Computed values

| Formula | Space group | Case | Method | Remark | Result | measured |
|---|---|---|---|---|---|---|
| LuYTl<sub>2</sub>Te<sub>3</sub>S | Pm, #6 | lattice fixed to that of LaYTl<sub>2</sub>Te<sub>3</sub>S | DFT-PBEsol | without LO-TO splitting | highest Γ-point phonon frequency 221 cm-1 | - |
| Ti<sub>2</sub>InC | R3m, #160 | - | LAK | doubtful: it includes the strain energy of another functional's geometry | enthalpy of formation -0.7 eV/atom | - |
| Na<sub>2</sub>PH | I4mm, #107 | - | hybrid DFT (HSE06) | - | calculated band gap 2.2 eV | - |
| LaRhZnGe<sub>2</sub> | I-4m2, #119 | - | HISS+SOC | - | density of states within about 0.2 eV of the Fermi energy 0.349 states/eV per atom | - |
| TaMo<sub>4</sub> | I4/mmm, #139 | - | DFT (r2SCAN) | - | average volume per atom 16 Å3/atom | - |
| molybdenum diphosphide | C2/m, #12 | - | hybrid DFT (HSE06) | doubtful: it includes the strain energy of another functional's geometry | enthalpy of formation -0.6 eV/atom | - |
| CsRbMg2As2 | P4mm | - | PET-MAD-S 1.6 (machine-learned potential) | - | shear modulus (VRH average) 16.79 GPa; polycrystalline Young's modulus (Hill) 40.27 GPa; C11 60.44 GPa; C12 5.53 GPa; C13 12.89 GPa; C33 27.28 GPa | - |
| In<sub>2</sub>SnTe<sub>5</sub> | P1, #1 | - | DFT-PBEsol | without LO-TO splitting | highest Γ-point phonon frequency 179 cm-1 | - |
| rock salt gallium telluride | - | - | DFT-PBEsol | without LO-TO splitting | highest Γ-point phonon frequency 91 cm-1 | GaTe (monoclinic layered, C2/m): highest zone-centre phonon = 283 cm⁻¹ (single crystal, 300 K, micro-Raman) |
| In<sub>2</sub>Ga<sub>4</sub>NP<sub>4</sub>As | P1, #1 | - | DFT-PBEsol | - | enthalpy of formation -0.3 eV/atom | - |
| Hf<sub>2</sub>ZrRh | P4/mmm, #123 | - | PET-OMAD-S (machine-learned potential) | - | C44 64.26 GPa; Poisson's ratio from the Hill-averaged bulk and shear moduli 0.327; longitudinal wave velocity of the polycrystalline aggregate 3.895 km s⁻¹; aggregate shear-wave velocity V<sub>S</sub> 1.976 km s⁻¹; Debye characteristic temperature from elastic data 246.3 K | - |
| KBiSe<sub>2</sub> | R3m, #160 | - | DFT (r2SCAN) | - | lowest optical-branch frequency at the BZ center (negative for an imaginary mode) 57.22 cm-1; average ε<sub>∞</sub> 8.124; n<sub>∞</sub> (orientational average) 2.850 | - |
| InAl<sub>4</sub>PAs<sub>4</sub> | R3m, #160 | +1.5% strain along [0001], no Poisson relaxation | DFT (r2SCAN) | - | lowest optical-branch frequency at the BZ center (negative for an imaginary mode) 44.38 cm-1; average ε<sub>∞</sub> 8.690; n<sub>∞</sub> (orientational average) 2.948 | - |
| WMoCrC3 | P-6 | - | HISS | - | average volume per atom 9 Å3/atom | - |
| CsSrGaCl<sub>6</sub> | P312, #149 | - | DFT-PBEsol | - | B<sub>0</sub> 14 GPa | - |
| CaAgSeI | R-3m | - | HSE06+D3 | without LO-TO splitting | highest Γ-point phonon frequency 238 cm-1 | - |